Formula	Symmetry	Case	expt.	Method	Remark	Result
monoclinic Mo2Se3Te	Pm	sheet, 1L	-	r²SCAN+D3(BJ)	-	enthalpy of formation -0.48 eV/atom
monoclinic BiAs3Se6(010) surface	P21/m	7.7 Å thick film	-	r2SCAN meta-GGA	-	ionization potential (IP) 5.44 eV
tetragonal AuAg4(110) surface	I4/m	4.5 Å thick film	-	r2SCAN meta-GGA	-	electronic DOS in a window of about ±0.2 eV centered on the Fermi energy 0.237 states/eV per atom
A15 Nb3Si	Pm-3n	Ge substituting for Si, 1 in 8	-	SG4	doubtful: it includes the strain energy of another functional's geometry	substitution energy E_sub 0.35 eV
orthorhombic W4Ru3Co	Fmmm	-	-	vdW-DF2	-	electronic DOS in a window of about ±0.4 eV centered on the Fermi energy 0.896 states/eV per atom
β-B3Si	-	neutral B self-interstitial (B_i), supercell size: 32 atoms	undoped B3Si (Imma): band gap 2.0 eV (diffuse reflectance)	DFT (PBEsol)	-	theoretical max. energy gap near EF 0.638 eV; theoretical E_gap (HOMO-LUMO) 0.000 eV
monoclinic Ge3Si	C2	Si-site Al (AlSi) (next to 3 Ge and 1 Si), 1 out of 6	-	HSE06 hybrid DFT	-	theoretical max. energy gap near EF 0.950 eV; theoretical E_gap (HOMO-LUMO) 0.000 eV
orthorhombic Hf6ReW2Pt3	Cmmm	-	-	DFT (PBEsol)	-	longitudinal sound velocity vl (polycrystalline) 4.122 km s⁻¹; polycrystalline shear wave velocity 2.031 km s⁻¹; Debye temperature ΘD from the average sound velocity 261.0 K